Calculated properties

## Pb2SnSiP4 (space group I-4)
PET-MAD-S 1.6 (machine-learned potential) results
atomic volume: 25.3 Å3/atom

## CoAlGe (space group P4/nmm)
r²SCAN results
atomic volume: 14.1 Å3/atom

## La6UO12 (space group R-3)
GGA-PBEsol results
atomic volume: 16.2 Å3/atom
observed: volume 16.62 Å³/atom (diffraction)

## Sr2PdLiAs2 (space group P-6m2), uniaxial strain ε = -0.5% along [010]
PET-MAD-S 1.6 (machine-learned potential) results
atomic volume: 23.6 Å3/atom

## TiNi3 (space group P2_1/m)
PET-OMat-S (machine-learned potential) results
atomic volume: 11.7 Å3/atom
observed: TiNi3 (P63/mmc): volume 11.67 Å³/atom (diffraction)

## BaCu2O2 (space group I41/amd)
DFT-LDA results
atomic volume: 15.6 Å3/atom
observed: volume 16.48 Å³/atom (diffraction)

## Mg3As2 (magnesium arsenide) (space group C2/m)
GGA-PBEsol results
atomic volume: 21.6 Å3/atom
observed: Mg3As2 (Pn-3m): volume 22.70 Å³/atom (diffraction)

## TaIrCuAl5 (space group P3m1)
PET-OMat-S (machine-learned potential) results
atomic volume: 15.8 Å3/atom

## PbSiGe2 (space group Amm2), uniaxial strain ε = -1.6% along [100]
GGA-PBEsol results
atomic volume: 25.8 Å3/atom

## Hf2FeSi (space group Amm2)
HSE results
remark: doubtful: the cells may be in different spin or electronic states, so their differences needn't come from the stated change
atomic volume: 16.7 Å3/atom

## AgBSi4N4 (space group P-43m)
HSE results
atomic volume: 29.0 Å3/atom

## Zn2PbS3 (space group P-3m1)
GGA-PBEsol results
atomic volume: 18.6 Å3/atom